DFT results

When TiNb2B4 (Immm) is calculated with rMS-RPBEl, the V/N is 10.2 Å3/atom.

When BiInO₄ (Cmcm, orthorhombic) is calculated with DFT (PBEsol), the V/N is 15.3 Å3/atom.

When AuCd₂InSe₄ (Cm, monoclinic) is calculated with r2SCAN+D3(BJ)-ATM, the V/N is 27.9 Å3/atom.

We ran DFT (r2SCAN) on AsIn₄N₂P (P4̄2m, tetragonal) and found that its V/N is 20.8 Å3/atom.

We ran DFT (PBEsol) on ordered Sn₀.₅Ge₀.₅S (Cm, monoclinic) and found that its V/N is 21.5 Å3/atom.

We ran MACE-MPA-0+D3(BJ) (machine-learned potential) on RhO2F6 (P-1) (at 8 GPa) and found that its V/N is 11.2 Å3/atom. Measurements on RhO2F6 (P-1) at ambient pressure find a volume of 12.90 Å³/atom (diffraction).

When BLiSe₂ (I4̄2d, tetragonal) (pressurized to 4.5 GPa) is calculated with DFT (r2SCAN), the V/N is 16.6 Å3/atom.

We ran mBEEF on Al₃CuLa (I4mm, tetragonal) and found that its V/N is 19.3 Å3/atom.

When AlBO₄Zn (I4̄, tetragonal) is calculated with DFT (LDA), the V/N is 9.9 Å3/atom.

When baddeleyite-type NbNO (P21/c) (+0.5% biaxial strain in the (010) plane) is calculated with r2SCAN+D3(BJ), the V/N is 10.7 Å3/atom. In the lab, unstrained NbNO (P21/c) shows a volume of 10.65 Å³/atom (diffraction).

We ran DFT (PBEsol) on HfTi5C3 (P31m) and found that its V/N is 13.5 Å3/atom.

When AgRhS₄Sn (Imma, orthorhombic) is calculated with DFT (PBEsol), the V/N is 19.8 Å3/atom.

When MgGeO3 (Pmma) is calculated with rev-vdW-DF2, the V/N is 11.5 Å3/atom. When MgGeO3 (C2/c) is measured, the volume is 10.88 Å³/atom (293 K, diffraction).

We ran HISS on Ag₂KSbSe₄ (I4̄2m, tetragonal) and found that its V/N is 29.3 Å3/atom.

When vanadium(II) selenide (P6₃/mmc, hexagonal) (+1% [0001] uniaxial strain) is calculated with hybrid DFT (HSE06) (remark: not the ground state), the V/N is 19.5 Å3/atom. Experimentally, unstrained VSe (P63/mmc) has a volume of 16.59 Å³/atom (diffraction).

When ordered Ca₃In₀.₅Ga₀.₅O (Fm3̄m, cubic) is calculated with SOGGA11, the V/N is 24.4 Å3/atom.

When CuZr2As3 (P-4m2) is calculated with WC, the V/N is 18.0 Å3/atom.

We ran DFT (r2SCAN) on ordered Ge₀.₁Sn₀.₉ (R3m, rhombohedral) and found that its V/N is 34.1 Å3/atom.

We ran PET-MAD-S 1.6 (machine-learned potential) on CdMg₆O₇ (R3̄m, rhombohedral) and found that its V/N is 9.8 Å3/atom.

When K2MgZnSTe2 (Cm) is calculated with DFT (r2SCAN), the V/N is 30.8 Å3/atom.

When RhSbSr (P6₃/mmc, hexagonal) is calculated with DFT (r2SCAN), the V/N is 26.6 Å3/atom.

We ran hybrid DFT (HSE06) on cadmium pyroantimonate (C2/m, monoclinic) and found that its V/N is 15.7 Å3/atom.

When GdCuO2 (P63/mmc) (-2% biaxial strain in the (0001) plane) is calculated with DFT (r2SCAN), the V/N is 15.6 Å3/atom.

When CaLaPd (Cmcm, orthorhombic) is calculated with r2SCAN+rVV10, the V/N is 31.2 Å3/atom.